Crystal; Functional; Heat of formation [eV per atom]; observed
cubic Nb3Sn; DFT-PBEsol; -0.22; NbSn0.3333 (alloy, Pm-3n): formation enthalpy -21.59 kJ/mol (298 K, Knudsen effusion mass spectrometry at high temperature)